Computed values

Q: What does transition-state theory on optB88-vdW//r2SCAN+rVV10 give for the reaction Mo(NtBu)2(NMe2)2 → MoC12H30N4* (in which the surface's N-Si bond parts; Mo(NtBu)2(NMe2)2 = bis(tert-butylimido)bis(dimethylamido)molybdenum) on amorphous Si₃N₄ surface with 4.3 NH₂ nm⁻² and 4.3 NH nm⁻² (lateral cell area 2.33 nm², under 10 Pa of gas) (remark: r2SCAN+rVV10 missed its lab check on sticking probabilities; its edge-sharing tetrahedra may be unusually reactive; one patch of a glass that a learned potential made; other bonds change too; the slab has a lower form; with estimated vibrations)?
A: The log10 of the net rate per site in s⁻¹ at 150 °C, for this reaction in the absence of competing ones is -7.0, the log10 of the net rate per site in s⁻¹ at 250 °C, for this reaction in the absence of competing ones is -6.6, the log10 of the net rate per site in s⁻¹ at 350 °C, for this reaction in the absence of competing ones is -6.3 and the log10 of the net rate per site in s⁻¹ at 450 °C, for this reaction in the absence of competing ones is -6.2.

Task: estimate the PBE0-D3(BJ)//ωB97X-D3(BJ) result for the gas-phase dissociative electron attachment e⁻ + MeSO3H → CH2SO2OH⁻ + H (parent molecule: methanesulfonic acid) (remark: not checked against measurements).
Answer: thermochemical threshold at 0 K 2.07 eV

Task: estimate the r2SCAN-D4//ωB97X-D3(BJ) result for an intermediate of the gas-phase ligand exchange Cu(dmap)2 + BH3 → CuH(dmap) + BH2OCH(CH2N(CH3)2)(CH3) (doublet, with both the old and the new bonds; dmap: 1-dimethylamino-2-propoxide) (remark: not checked against measurements).
Answer: ΔH(298 K) relative to separated reactants -147.8 kJ mol⁻¹

Task: estimate the r2SCAN+rVV10 result for Zr(NEtMe)4 adsorbed on a free monolayer of MoS2 (molecularly adsorbed at 0.72 per nm²).
Answer: sum of the net atomic Bader charges over the adsorbate 0.06 e and E_vac(after adsorption) − E_vac(before adsorption) -0.28 eV

Task: estimate the rev-vdW-DF2 result for tetragonal PdO [P42/mmc].
Answer: V/N 13 A^3/atom
When it is measured, the volume is 12.23 Å³/atom (diffraction).

Q: What does RPBE + Boltzmann transport give for L10 NiZn (remark: the same calculation in r2SCAN missed its lab check)?
A: The electron-phonon resistivity at 373 K along [100] is 7.34 μΩ·cm, the c-axis phonon-limited resistivity at 373 K is 3.54 μΩ·cm and the average electrical resistivity over crystal directions at 373 K, phonon scattering only is 5.41 μΩ·cm.

Q: What does r2SCAN+rVV10//rev-vdW-DF2 give for Ru(EtCp)2 adsorbed on Al-terminated RuAl(100) precovered with 1.2 (EtCp) per nm² (surface cell area 1.61 nm²) (remark: the same calculation in rev-vdW-DF2 missed its lab check on clean surfaces; the search may have missed a lower arrangement of the layer)?
A: The adsorption energy (negative values indicate binding) is -0.73 eV and the change in adsorption energy relative to the clean surface (positive = weaker binding) is 0.06 eV.

Q: What does rev-vdW-DF2 give for an ordered monolayer of the carboxylic acid C19H38O2 (R-COOH → RCOO* + ½ H2, R = octadecyl) on clean copper (111) surface (remark: not checked against measurements; a small difference, which magnifies errors)?
A: The ΔE_rxn per additional molecule for a coverage change from 3.64 to 4.55 nm⁻² (exothermic if negative) is -2.3 eV and the ΔE_rxn per additional molecule for a coverage change from 4.55 to 5.21 nm⁻² (exothermic if negative) is -2.2 eV.

Task: estimate the PBE0-D3(BJ)//ωB97X-D3(BJ) result for the gas-phase dissociation InMe2(SiMe3) → InMe(SiMe3) + CH3 (remark: not checked against measurements).
Answer: dissociation energy at 0 K 2.55 eV

Task: estimate the PBEsol (partly with r2SCAN force constants) + T-matrix and Boltzmann transport result for an Er substitutional on C in 4H-SiC (4H phase, Er displaced from the quasi-cubic C site into an interstitial-vacancy-like geometry, +3 charge state, 1×10²⁰ defects per cm³, without phonon-electron scattering, isotropic average) (remark: the same calculation in r2SCAN missed its lab check on dopants that give free carriers; the defect's scattering is probably a little low; from a small supercell, whose images affect the defect strongly; sensitive to a small gap between the defect's levels).
Answer: LTC at 300 K with the defect modelled solely by changes in interatomic force constants 145 W/m-K

Task: estimate the DFT (r2SCAN) result for an In atom (bonded to 5 O at 2.05 to 2.32 Å) in amorphous InGaZnO₄ generated with a cooling rate of 270 K/ps (melt-quench model no. 6, without defects) (remark: such values missed their lab check, which had only other elements; a learned potential made the glass).
Answer: ¹¹⁵In C_Q -253 MHz and electric field gradient asymmetry parameter 0.72

Q: What does HISS give for an O vacancy in amorphous In-Ga-Zn oxide (In:Ga:Zn = 3:2:1) (174-atom sample no. 2, Fermi level at the conduction band minimum, against ½O2) (remark: a learned potential made the glass; not checked against measurements; corrected for the glass's own relaxation)?
A: The min. E_f over sites (charge state +2) is 2.39 eV.

Task: estimate the transition-state theory on ωB97M(2)//PBE0-D3(BJ) with Lindemann falloff result for the gas-phase reaction SiH3OCH(CH2N(CH3)2)(CH3) → CH3N(CH3)CH2C(CH3)O + SiH4 (remark: the same calculation in ωB97M-V missed its lab check on main-group rates).
Answer: log10 k (s⁻¹) at 300 °C in 100 Pa N₂ -10.7

Task: estimate the optB88-vdW//r2SCAN+rVV10 result for the reaction O-H* + MoOF4 → O-MoOF3* + HF on Cu₂O(100) with 5.6 bridging OH/nm² (model of native copper oxide) (1.43 nm² supercell) (remark: not checked against measurements).
Answer: reaction energy to the adsorbed products, relative to the separated reactants -1.11 eV, reaction energy from the separated reactants to the separated products -0.70 eV and desorption energy of the gaseous by-product 0.41 eV

Q: What does r2SCAN + SOC give for SrNiGe [No. 62] (geometry optimized at the r²SCAN level, axis convention b < a < c)?
A: The average carrier speed at the Fermi level is 3.22 ×10⁵ m/s.

Q: What does harmonic transition-state theory on RPBE//rev-vdW-DF2 give for the reaction BHCl* → BH* + Cl* on Ru(0001)?
A: The log10(kf/s⁻¹) at 200 °C is 8.0, the log10(kf/s⁻¹) at 300 °C is 8.8, the log10(kf/s⁻¹) at 400 °C is 9.4 and the log10 kb (s⁻¹ per site, unit coverages) at 300 °C is 5.1.

Task: estimate the HSE06+rVV10 on r2SCAN+rVV10 geometries result for a single Au adatom on free-standing monolayer h-BN with an H-terminated six-atom ring vacancy (6 rim atoms, one H each) (adatom binding site, substrate supercell of 72 atoms).
Answer: HOMO energy referenced to vacuum at the atom-bearing face -5.44 eV and ε_LUMO relative to E_vac on the atom's side -3.73 eV

Task: estimate the HSE06 on r2SCAN geometries result for an O atom (bonded to 2 In and 2 Zn; 3.24 Å from the defect) at an O vacancy (charge 0; the missing O was bonded to 2 In and 2 Zn; nearest metals Zn at 1.5 Å, In at 1.9 Å, In at 2.4 Å, Zn at 2.6 Å and Zn at 3.0 Å) in non-crystalline In-Zn oxide of metal composition In:Zn = 1:3 (remark: such values missed their lab check; a learned potential made the glass; it may ionize in a larger cell; includes a lasting rearrangement of the glass).
Answer: ¹⁷O quadrupole coupling constant (C_Q) 1.31 MHz

Q: What does r2SCAN+rVV10//rev-vdW-DF2 give for N–O bond cleavage in NO* to form N* and O* on Ni-terminated δ-Ni₂Si(100) (axis convention b < a < c) (remark: the same calculation in rev-vdW-DF2 missed its lab check)?
A: The energy barrier for the surface reaction from the adsorbed initial state is 0.96 eV.

Task: estimate the PBEsol on r2SCAN geometries result for the intrinsic I1 fault on the (0001) plane in gallium mononitride [No. 186] (stretched by 3% perpendicular to the plane, with the work term for that constant stress included) (remark: not checked against measurements).
Answer: fault energy per unit area 16.9 mJ/m²

Task: estimate the hybrid DFT (HSE06) result for monoclinic (P21/c) HfO2 with Mg on 3.12% of the cation sites and compensating vacancies on 1.56% of the O sites (stress-free, one quasi-random Hf31MgO63 cell) (remark: not checked against measurements).
Answer: calculated electronic band gap (counting any defect levels) 5.7 eV

Q: What does RPBE//rev-vdW-DF2 give for the reaction Mo(C6H6)2* → Mo(cyclo[CCHCHCHCHCH])(C6H6)* + H* on Mo(110) precovered with 11.4 O per nm² (1.75 nm² cell) (remark: the layer rearranges into a higher form than its reference, and a lower one may exist; the layer has a lower arrangement that the search missed; the barrier may be too high, as the path starts above the reactants' lowest state)?
A: The transition-state energy relative to the separately adsorbed products is 1.52 eV.

Task: estimate the r2SCAN with HSE06 band edges result for B on Si's site in FeSi-type RuSi [P213] (in the growth that favours it most, with chemical potentials relative to the elements of -0.37 eV for B and -0.98 eV for Si) (remark: an unsure finite-size correction; not checked against measurements).
Answer: formation energy at the VBM for charge state -1 1.56 eV and formation energy (EF = Eg/2) 1.19 eV

Task: estimate the r2SCAN on HSE06 geometries result for Al on Ti's site next to a vacancy of O in rutile TiO2 [P42/mnm] (charge 0, spin 1/2, about C1 symmetry, nucleus: Ti with 6 O at 1.99 to 2.08 Å, with the most spin).
Answer: integrated spin magnetization in the atom's Voronoi volume 0.514 electrons

Task: estimate the r2SCAN+rVV10 result for a shorted capacitor of wurtzite Al0.67Sc0.33N (0001) between Zr-ended ZrB2(0001) electrodes (8 cation planes thick, ordered alloy with zigzag chains of the rarer cation, AlB2-type ZrB2 strained to fit the film, abrupt single-domain model, planes counted from the interface that the polarization points away from) (remark: not checked against measurements).
Answer: layer-projected DOS at the Fermi energy, cation layer 1 0.12 per eV per cation, layer-projected DOS at the Fermi energy, cation layer 2 0.045 per eV per cation, layer-projected DOS at the Fermi energy, cation layer 3 0.019 per eV per cation, layer-projected DOS at the Fermi energy, cation layer 4 0.0038 per eV per cation, layer-projected DOS at the Fermi energy, cation layer 5 0.0011 per eV per cation and layer-projected DOS at the Fermi energy, cation layer 6 0.0027 per eV per cation

Q: What does DFT (r2SCAN) give for oxygen vacancy in amorphous In–Ga–Zn–O (In:Ga:Zn = 5:1:6) (sample #4, 162 atoms) (remark: a learned potential made the glass; not checked against measurements)?
A: The E_mean over all locally relaxed O sites − E_min (lowest found), charge state +2 is 1.20 eV and the standard deviation of the site-resolved energy over all O sites for q = +2, each only locally relaxed is 0.51 eV.

Task: estimate the r2SCAN+rVV10 result for Sr-doped m-ZrO₂ (P21/c), 3.12 cat% Sr, with 1.56% compensating O vacancies (epitaxial constraint: polar phase (001), biaxial strain -3%, orientation of lowest energy for this phase, 1 SQS, Zr₃₁SrO₆₃).
Answer: effective CN of Sr 5.5, average bond length lav of Sr 2.387 angstrom, effective CN of Zr 6.5, average bond length lav of Zr 2.112 angstrom, effective CN of O 3.3 and average bond length lav of O 2.113 angstrom

Task: estimate the DFT (LDA) result for wurtzite Al0.83Sc0.17N with Gd on 8.33% of the cation sites (stress-free, one quasi-random Al36Sc8Gd4N48 cell) (remark: the same calculation in HSE06 missed its lab check; 4f levels left out).
Answer: calculated electronic band gap (counting any defect levels) 3.2 eV

Q: What does HSE06 on r2SCAN geometries give for Cu interstitial at the perfect screw (0°) dislocation in elemental silicon [No. 227] (Burgers vector 1/2⟨110⟩, line along ⟨110⟩, core structure: glide set, reconstructed with a double period, one defect per 15.4 Å of line) (remark: the same calculation in r2SCAN missed its lab check; the clean core has a lower form, which was corrected for)?
A: The Eb to the dislocation (Eb > 0 attractive), EF − E_VBM = 0.22 eV is 0.55 eV and the Eb to the dislocation (Eb > 0 attractive), EF − E_VBM = 0.95 eV is 0.73 eV.

Task: estimate the DFT (r2SCAN) result for bulk InAs (F-43m) in which 3.7% of the indium sites are occupied by tin (impurity density 6.6×10²⁰ cm⁻³) (periodic dopant array, charge state q = 0, cell fixed to the undoped r2SCAN+rVV10 lattice, no SOC) (remark: the same calculation in HSE06 missed its lab check; the sampled k-points may miss some valleys).
Answer: optical bandgap increase of the undoped host with as many excess electrons in a homogeneous neutralizing background 1.438 eV, optical effective mass m*_opt of the dopant-free host with as many extra electrons and a uniform neutralizing background 0.238 mₑ and Drude plasma frequency of the pristine host with the same electron concentration and a uniform compensating background 1.95 eV

Task: estimate the scalar-relativistic CCSD(T) result for an isolated pair of neutral Ba and Hg atoms (lowest electronic state found, relative to the separate atoms) (remark: not checked against measurements).
Answer: pair potential V(r) at r = 0.45 Å 6544.2 eV, pair potential V(r) at r = 0.5 Å 4753.4 eV, pair potential V(r) at r = 0.6 Å 2655.6 eV, pair potential V(r) at r = 0.7 Å 1540.8 eV, pair potential V(r) at r = 0.9 Å 590.4 eV and pair potential V(r) at r = 1 Å 373.4 eV

Task: estimate the a collision-limit estimate on ωB97M(2)//PBE0-D3(BJ) result for the gas-phase reaction ZnMe(OCH2CF3) → ZnMe + OCH2CF3 (remark: not checked against measurements).
Answer: common logarithm of an upper bound on the high-pressure-limit rate constant in s⁻¹ at 200 °C -25.7, common logarithm of an upper bound on the high-pressure-limit rate constant in s⁻¹ at 300 °C -18.0 and common logarithm of an upper bound on the high-pressure-limit rate constant in s⁻¹ at 400 °C -12.6